With GGA-PBE, we obtain for HfNbCN [R3m] (+3% uniaxial strain along [1-100], other dimensions held) a theoretical band gap of 0.0 eV.
With rev-vdW-DF2, we obtain for orthorhombic GeSn$_2$C$_2$ [Imm2] a longest distance from C to its first shell of neighbours of 1.890 Å.
With PET-OMat-S (machine-learned potential), we obtain for tetragonal SrNiSnH [P4/nmm] an energy of formation of -0.4 eV/atom.
Calculations on ThTc2Si2 [I4/mmm] (+0.8% biaxial strain in the (001) plane) with WC+SOC yield a density of states within about 0.2 eV of the Fermi level of 0.834 states/eV per atom.
With revPBE+D3(BJ), we obtain for cubic rubidium hexaiodotellurate a mean electronic relative permittivity of 5.648, a long-wavelength refractive index (mean over directions) of 2.377 and a birefringence (extraordinary less ordinary index) of 0.000.
With GGA-PBEsol, we obtain for PbSnGe2 [P-4m2] an energy of formation of 0.1 eV/atom.
With WC, we obtain for monoclinic CaAgZn [C2/m] (-0.75% biaxial strain in the (001) plane) a volume of 21 Å³/atom.
With GGA-PBEsol, we obtain for tetragonal ordered InP$_{0.75}$As$_{0.25}$ [I$\bar{4}$2m] an elastic constant C13 of 50.31 GPa, an elastic constant C33 of 90.37 GPa, an elastic constant C44 of 41.20 GPa, a Poisson's ratio (Hill average) of 0.291, a Vickers hardness (empirical estimate) of 4.652 GPa and a longitudinal speed of sound in a polycrystal of 4.580 km/s.
With WC, we obtain for an isolated sheet of Zr$_2$SSe$_2$Te a theoretical band gap of 0.0 eV.
With GGA-PBE, we obtain for Ta2W3CN4 [P-6m2] a theoretical band gap of 0.0 eV.
Calculations on Zn7S6Se [Imm2] (-1.5% biaxial strain in the (001) plane) with MACE-MPA-0 (machine-learned potential) yield a volume of 20 Å³/atom.
Calculations on an isolated sheet of In$_3$Al$_2$GaSe$_6$ with GGA-PBEsol (remark: doubtful) yield an ionization energy of 6.1 eV.
With DFT-LDA, we obtain for face-centered cubic silver a volume of 16 Å³/atom. When Ag (Fm-3m) is measured, the volume is 17.05 Å³/atom (293 K, diffraction).
With GGA-PBEsol, we obtain for trigonal titanium dioxide (TiO$_2$) [P3$_2$21] (-0.75% biaxial strain in the (0001) plane) a strain normal to the (0001) plane of 0.991 %.
With PET-OMat-S (machine-learned potential), we obtain for chalcopyrite AgInSe2 [I-42d] (+2% biaxial strain in the (001) plane, other dimensions held) an energy relative to the unstrained cell of 6.486 meV/atom and a mean in-plane stress, positive in tension of 1.715 GPa.
With PBE+U, we obtain for tetragonal Eu$_2$ZnGe$_2$O$_7$ [P$\bar{4}$2$_1$m] an energy of formation of -2.6 eV/atom.
With PBE+rVV10L, we obtain for orthorhombic TiSnS$_4$ [Imma] (remark: doubtful: it includes the strain energy of another functional's geometry) an energy of formation of -0.8 eV/atom.
Calculations on monoclinic calcium bromide chloride (CaBrCl) [P2/m] (-1.2% biaxial strain in the (001) plane) with GGA-PBEsol yield a lattice constant a of 6.448 Å, a lattice constant b of 4.172 Å, a lattice constant c of 6.649 Å, a density of 2.894 g/cm³, a mean distance to the nearest neighbour of 2.768 Å and a shortest distance from Br to its first shell of neighbours of 2.850 Å.
Calculations on rhombohedral ordered Si$_{0.5}$Ge$_{0.25}$Sn$_{0.25}$ [R3m] with DFT-LDA (remark: without LO-TO splitting) yield a top optical phonon of 390 cm-1.
With SevenNet-0 (machine-learned potential), we obtain for cubic germanium nitride (Ge$_3$N$_4$) [I$\bar{4}$3d] (at 2 GPa) a volume of 11 Å³/atom.
With PBE+D3(BJ), we obtain for monoclinic bismuth antimonate (BiSbO$_4$) [P2$_1$/c] a hole mass (harmonic mean over directions) of 1.252 m_e.
With PET-OMat-S (machine-learned potential), we obtain for monoclinic Ge$_3$Sn$_2$SiN$_8$ [Pm] (+1% uniaxial strain along [100]) an energy relative to the unstrained cell of 0.622 meV/atom and a uniaxial stress, positive in tension of 1.494 GPa.
Calculations on Na4GeCS6 [Cm] with PBE+D3(BJ) yield a hole mass (harmonic mean over directions) of 3.034 m_e.
With GGA-PBEsol, we obtain for tetragonal niobium phosphide (NbP) [I4$_1$md] (+3% biaxial strain in the (110) plane) (remark: without LO-TO splitting) a top optical phonon of 372 cm-1. Measurements on unstrained NbP (I41md) find a highest zone-centre phonon of 391 cm⁻¹ (single crystal, Raman at room temperature).
Calculations on rhombohedral MoTiN$_2$ [R3m] with PET-OMAD-S (machine-learned potential) yield a lowest optical phonon at the zone centre (negative if imaginary) of 108.7 cm⁻¹.
With PET-MAD-S 1.6 (machine-learned potential), we obtain for hexagonal niobium monocarbide (NbC) [P$\bar{6}$m2] a lowest optical phonon at the zone centre (negative if imaginary) of 438.6 cm⁻¹.
Calculations on rhombohedral ordered Ge$_{0.5}$Sn$_{2.5}$C [R3m] with GGA-PBE yield a volume of 23 Å³/atom.
With GGA-PBE, we obtain for HfZrO4 [Cmmm] (+3% uniaxial strain along [100], other dimensions held) a theoretical band gap of 3.5 eV.
With GGA-PBEsol, we obtain for tetragonal Hf$_2$CoCu [P4/mmm] an energy of formation of -0.2 eV/atom.
Calculations on orthorhombic Ge$_2$N$_2$O [Imm2] with SevenNet-l3i5 (machine-learned potential) yield an energy of formation of -0.5 eV/atom.
Calculations on MgTiO3 [R-3c] with SevenNet-0 (machine-learned potential) yield a bulk modulus of 190 GPa. Experimentally, MgTiO3 (R-3) has a bulk modulus of 161 GPa (single crystal, high-pressure single-crystal X-ray diffraction).
Calculations on YScGa2N4 [I-4] with r²SCAN yield a mean electron mass of 0.57 m_e.